Calculated properties

Crystal	Space group	Case	experimental value	Functional	Result
rhombohedral BaTiO3	R3m, No. 160	-	a = 5.654, c = 6.954 Å (diffraction); BaTiO3 (P4mm): density = 6.017 g/cm³	r²SCAN	lattice constant a 5.680 Å; c lattice constant 6.993 Å; mass density 5.946 g cm⁻³; mean nearest-neighbor separation 2.052 Å; shortest Ba nearest-neighbour distance 2.777 Å; longest Ba bond length in the first coordination shell 2.926 Å
Ta1 Ti2 W5	C2/m, No. 12	+3% isotropic strain within the (001) plane	-	r²SCAN	lattice constant a 5.692 Å; length of lattice vector b 9.257 Å; c lattice constant 5.387 Å; mass density 14.98 g cm⁻³; mean nearest-neighbor separation 2.691 Å; shortest Ta nearest-neighbour distance 2.694 Å
Hg4 S1 Se1 Te2	I-42m, No. 121	uniaxial strain ∥ [110]: -1.2%	-	r²SCAN	lattice constant a 6.290 Å; c lattice constant 12.70 Å; mass density 7.727 g cm⁻³; mean nearest-neighbor separation 2.666 Å; shortest Hg nearest-neighbour distance 2.598 Å; longest Hg bond length in the first coordination shell 2.814 Å
Bi2Te3-type In2Te3	-	-	a = 4.27, c = 29.65 Å (tetradymite type, high-pressure phase); In2Te3 (fcc, F-43m): density = 5.78 g/cm³	r2SCAN+rVV10	lattice constant a 4.268 Å; c lattice constant 29.36 Å; mass density 6.588 g cm⁻³; mean nearest-neighbor separation 2.932 Å